* bcc Fe in #229: PBE cell volume per atom 11.6 Å³/atom; vs experiment: volume 11.84 Å³/atom (diffraction)
* AlYO3 in #156, at p = 6 GPa: PET-OMAD-S+D3(BJ) (machine-learned potential) cell volume per atom 10.9 Å³/atom; vs experiment: AlYO3 (P63/mmc) at ambient pressure: volume 12.34 Å³/atom (diffraction)